Calculated properties

Formula, Symmetry, System, measured, Functional, Remark, Magnetic moment [μ_B/atom]
wurtzite MnTe, P63mc, -, -, HSE06, not the ground state, 2.50
ReTe2Cl12, P-1, +2.4% uniaxial strain along [001], -, B1WC, -, 0.20
Bi₂O₆RuSc, P4/mmm, -, -, PBEsol, -, 0.11
FePt2Zn, Pmmm, spins up-up-down, -, optPBE-vdW, -, 0.29
AlCoNi₂, P4/mmm, -, -, AM05, -, 0.41
Ni₆Pd₃Pt, Cm, "Cm configuration, 36% heteroatomic pairs", -, r2SCAN, -, 0.63
B20 MnSi, -, +0.5% strain applied along the [001] axis, "unstrained MnSi (cubic B20, P213): saturation moment per atom = 0.2 μB (single crystal, SQUID magnetometry)", EV93, -, 0.50
MnAu5Sb, P4/mmm, -, -, OFR2, -, 0.65
Ba₃O₅Ru, Immm, -, -, MS-PBEl, -, 0.13
Ni₂Pd, P-3m1, +0.75% biaxial strain parallel to (0001), -, rSCAN, -, 0.62
Ga₄Mn, Im-3m, +1% biaxial strain parallel to (110), -, PBEsol, not the ground state, 0.11
CoPd₂Zn, P4mm, -, -, r2SCAN, -, 0.48